NbZn in P2₁/m, #11, lattice fixed to that of MoZn by r2SCAN-L => electronic density of states near the Fermi level (within about 0.2 eV) 0.618 states/eV per atom
silver arsenate in P4̄3n, #218 by MACE-MPA-0 (machine-learned potential) => V/N 15 Å3/atom [measured: volume = 14.31 Å³/atom (diffraction)]
Ca₂NiAuN in P4/mmm, #123 by GGA-PBEsol (remark: without LO-TO splitting) => highest phonon wavenumber at q = 0 (without LO–TO splitting) 785 cm⁻¹
CsLiSnF₆ in P312, #149 by GGA-PBEsol => formation energy from the elements -2.8 eV per atom
Sr₂MgTeO₆ in C2/m, #12 by HSE => formation energy from the elements -2.4 eV per atom
GeSi3 in Cmcm, -2.25% biaxial strain in the (001) plane, other dimensions held by LDA (remark: doubtful: the gap is so narrow that the bands may be crossed or inverted) => theoretical bandgap energy 0.1 eV
cubic BaFeO₃ in Pm3̄m, #221 by PET-OMat-S (machine-learned potential) => V/N 13 Å3/atom [measured: BaFeO3 (R3m): volume = 13.08 Å³/atom (293 K, diffraction)]
ScAlBi2O6 in Cm by sX-LDA (remark: doubtful: it includes the strain energy of another functional's geometry) => mixing energy relative to ScBiO₃ and AlBiO₃ in the C2/m structure 26.93 meV/atom
MoO2Cl2 in Pmc21 by rVV10 => Γ-point frequency of the computational cell's topmost phonon branch 932.3 cm⁻¹
MoRh₂Al₃ in P4/mmm, #123 by r²SCAN => lowest optical-branch frequency at the BZ center (negative for an imaginary mode) 117.7 cm⁻¹
Fe₂Sb in P4/nmm, #129 by SevenNet-l3i5 (machine-learned potential) => V/N 16 Å3/atom
K2TiH5 in P4/mmm by GGA-PBEsol => theoretical density 1.591 g/cm³, ⟨dNN⟩ 2.094 Å, lattice parameter a 6.141 Å, lattice parameter c 3.627 Å, mean Ti-site bond distance (CN = 6) 1.844 Å
Zr3TiBi2Sb2 in P3m1 by HSE => formation energy from the elements -0.6 eV per atom
MgSiSe₃ in R3̄, #148 by GGA-PBEsol => formation energy from the elements -0.6 eV per atom
AuAl in P4/nmm by GAM (remark: doubtful: it relaxed to a cell whose proportions differ from the given one's by over 8%) => V/N 17 Å3/atom
HfNb₂O₇ in Pa3̄, #205, at 2 GPa by TPSSh => theoretical bandgap energy 4.8 eV
InB3N4 in P-4m2 by AFQMC => cohesive energy per atom 5.573 eV per atom
MgNbCu₄ in F4̄3m, #216 by HSE => formation energy from the elements 0.2 eV per atom
zinc silicate in I4̄2m, #121 by PET-OMat-S (machine-learned potential) => lowest optical-branch frequency at the BZ center (negative for an imaginary mode) 135.6 cm⁻¹, mean κ_lat (T = 300 K) 19.84 W/m-K, 300 K lattice thermal conductivity (LTC) transverse to the c axis 18.66 W/m-K, lattice thermal conductivity in the c direction at 300 K 22.21 W/m-K, Tr(κL)/3 at 300 K with zero isotopic mass variance 20.78 W/m-K
LiCdSeI in R3m, #160 by evGW0@r2SCAN => theoretical bandgap energy 2.9 eV
ScAgCd₂ in Fm3̄m, #225, +1.6% biaxial strain parallel to (111), zero out-of-plane strain by GGA-PBEsol => electronic density of states near the Fermi level (within about 0.2 eV) 0.453 states/eV per atom, average Fermi velocity 5.619 10⁵ m/s, strain energy per atom 6.122 meV/atom, ⟨σ∥⟩ (tension positive) 3.086 GPa
K₂NaLiZn₂Te₄ in C222, #21 by WC => theoretical bandgap energy 1.4 eV
AuRhS2 in R-3m by GGA-PBEsol => bulk modulus K 122 GPa
Ca₂ScN₃ in Immm, #71 by GGA-PBEsol (remark: doubtful: a missing or small moment may come from starting with too little spin, or none) => λ 0.435, electron mean free path at 300 K 4.337 nm
LiCa₂SbO in P4/mmm, #123 by rMS-RPBEl => theoretical bandgap energy 0.6 eV
Sc2RhZn3 in R-3m by GGA-PBEsol => formation energy from the elements -0.5 eV per atom
In₃Ga₂PAs₄ in Imm2, #44 by HSE => V/N 26 Å3/atom
CsRb₂MgBr₅ in Immm, #71, +1.5% (100) biaxial strain by mBEEF => strain energy per atom 1.524 meV/atom, ⟨σ∥⟩ (tension positive) 0.504 GPa
HfTiGe2 in P2/m by GGA-PBEsol => formation energy from the elements -0.5 eV per atom
AsAt₃ in R3̄, #148, at 1.5 GPa by B1WC => theoretical direct gap Eg,dir 2.255 eV
GeSbTe₃ in R3m, #160, uniaxial strain ε = -1.6% along [11̄00] by LDA => lowest optical-branch frequency at the BZ center (negative for an imaginary mode) 48.25 cm⁻¹
Hf₃Zr in P6̄m2, #187 by GGA-PBEsol => electronic density of states near the Fermi level (within about 0.2 eV) 0.881 states/eV per atom, average Fermi velocity 3.247 10⁵ m/s, GH 50.56 GPa, aggregate Young's modulus Y (VRH) 131.5 GPa, C11 178.2 GPa, C12 72.37 GPa